DFT results

r2SCAN predicts that ordered PbSe₀.₅Te₀.₅ (space group P3m1) has a stiffness matrix element C11 of 41.56 GPa, a stiffness matrix element C12 of 46.25 GPa, a stiffness matrix element C13 of 11.41 GPa, a stiffness matrix element C33 of 48.06 GPa and a stiffness matrix element C44 of 8.88 GPa. r2SCAN predicts that MnNaKCl₆ (space group P312) has a highest spin magnetic moment among all atomic sites of 2.994 μB. PBEsol gives Ag3SbO4 (space group P-43n) a D(E) averaged from about 0.4 eV below to about 0.4 eV above E_F of 0.397 states/eV per atom. r²SCAN+D3(BJ) predicts that Bi4Sn3O12 (space group I4/mmm) (on the lattice of Bi4Ti3O12) has an average nearest-neighbor distance of 2.069 Å and an average Sn-site bond length (first coordination sphere) of 1.962 Å. r2SCAN predicts that Ni₄Pd₄Fe (space group I4/mmm) (+1.5% biaxial strain in the (110) plane) has a D(E) averaged from about 0.2 eV below to about 0.2 eV above E_F of 0.800 states/eV per atom, a spin polarisation near the Fermi level of -67.44 %, a highest spin magnetic moment among all atomic sites of 3.396 μB, a ΔE vs. the undeformed cell of 3.496 meV/atom and a mean biaxial stress (tension positive) of 2.768 GPa. PBEsol predicts that Mn3Co4Pt (space group P-4m2) (+4.5% shear strain between [100] and [001]) (remark: doubtful) has an average nearest-neighbor distance of 2.422 Å, a shortest bond length from Pt to its first coordination sphere of 2.520 Å and a distance from platinum to the furthest atom in its first coordination sphere of 2.649 Å. r2SCAN predicts that BaBi2Ga2O7 (space group R32) has a volume of 18.6 A^3/atom. BEEF-vdW gives NpAsTe (space group P4/nmm) a D(E) averaged from about 0.2 eV below to about 0.2 eV above E_F of 1.774 states/eV per atom, a spin polarisation near the Fermi level of 89.18 % and a highest spin magnetic moment among all atomic sites of 3.719 μB. r²SCAN+D3(BJ) gives C₁₂H₁₂S₄ (space group P2₁/c) (at 2 GPa) a volume of 9.1 A^3/atom. Measurements on C12H12S4 (P21/c) at ambient pressure find a volume of 10.66 Å³/atom (296 K, diffraction). MACE-MPA-0 (machine-learned potential) gives CsLiOsO4 (space group I-4) a volume of 21.4 A^3/atom. LDA predicts that Ni2Te (space group P63/mmc) (remark: doubtful: it includes the strain energy of another functional's geometry) has a ΔH_f of 0.01 eV per atom. optB88-vdW gives Mo₂HfN₂ (space group Immm) a D(E) averaged from about 0.2 eV below to about 0.2 eV above E_F of 0.473 states/eV per atom.